Crystal	Space group	Case	Method	Remark	Average volume per atom [Å3/atom]	experiment
lanthanum indium antimonide (LaInSb)	I41md	pressure: 1.5 GPa	DFT (r2SCAN)	-	30.4	-
CaAl2ZrO6	I-42m	at 5 GPa	PET-OMAD-S (machine-learned potential)	-	9.5	-
TiCrCN	P4/mmm	-	DFT (PBE)	not the ground state	9.4	-
BAl2Sb3	P3m1	-	DFT (PBEsol)	-	25.5	-
silver copper chloride (AgCuCl2)	P3m1	under biaxial strain of +1.2% in the (0001) plane	AM05	-	22.7	-
Sc6InN7	R-3m	at 4 GPa	PET-MAD-S 1.6 (machine-learned potential)	-	11.2	-
CaAl2HfO6	I-42m	-	DFT (PBEsol)	-	9.7	-
platinum tin selenide (PtSnSe4)	P-3m1	-	PBE+D3(BJ)	-	22.5	-
TaWCo6 intermetallic	P-6m2	under biaxial strain of -1.2% in the (11-20) plane	MACE-MPA-0 (machine-learned potential)	-	11.8	-
trigonal Se	-	under biaxial strain of -1.2% in the (0001) plane	r2SCAN+rVV10	-	26.3	unstrained Se (P3121): volume = 27.26 Å³/atom (diffraction)
SiO2	Ima2	under biaxial strain of +0.5% in the (001) plane	non-SCC DFTB (tight binding)	-	17.0	unstrained SiO2 (P3221): volume = 12.54 Å³/atom (diffraction)
ordered Pt3Ga0.5Al0.5	P4/mmm	pressure: 1.5 GPa	DFT (PBEsol)	-	14.5	-